First-principles data

BaO2 (Immm); r2SCAN+D3(BJ)+SOC; volume: 18.1 Å³ per atom [observed: BaO2 (I4/mmm): volume = 16.52 Å³/atom (diffraction)]
stannite copper cadmium germanium selenide, -1.2% equibiaxial strain in (001); HSE06; volume: 23.2 Å³ per atom
Ba<sub>2</sub>HfPdO<sub>6</sub> (Fm-3m, cubic); BEEF-vdW; volume: 14.1 Å³ per atom
LiZrRhSn (F-43m, cubic), -2.25% equibiaxial strain in (001); LDA; volume: 15.7 Å³ per atom
Li<sub>2</sub>Ca<sub>2</sub>AsP (P-4m2, tetragonal); r2SCAN; volume: 23.6 Å³ per atom
ordered In<sub>0.75</sub>Ga<sub>0.25</sub>N (I-42m, tetragonal); r2SCAN; volume: 14.5 Å³ per atom
tetragonal B1 In1 Ni1 Rh2 (P4/mmm); r2SCAN; volume: 13.1 Å³ per atom
TiIrCoGe (I-4m2, tetragonal), under uniaxial strain of +2% in the [001] direction; r2SCAN+rVV10; volume: 13.3 Å³ per atom